Simulation summary

When RbCuZrSe3 (rubidium copper zirconium selenide) (Cmcm, no. 63) (on the r2SCAN+rVV10 structure) is calculated with LC-ωPBE, the calculated band gap is 5.33 eV. Measurements on it find a band gap of 0.95 eV (diffuse reflectance).

We ran QSGW with the vertex on Na2In2GeS6 (Cc, no. 9) (on the r2SCAN+rVV10 structure) and found that its calculated band gap is 4.31 eV. In experiments on it, the band gap is 3.17 eV (powder, 298 K, UV-vis diffuse reflectance).

When BiO(IO3) (Pca2_1, no. 29) (on the r2SCAN+rVV10 structure) is calculated with QSGW, the calculated band gap is 4.79 eV. In the lab, it shows an optical gap of 3.27 eV (indirect, hydrothermal photocatalyst powder, UV-vis diffuse reflectance Tauc).

When alpha-CuN3 (on the r2SCAN structure) is calculated with r²SCANh, the calculated band gap is 2.07 eV. As measured, it has a band gap of 4.17 eV.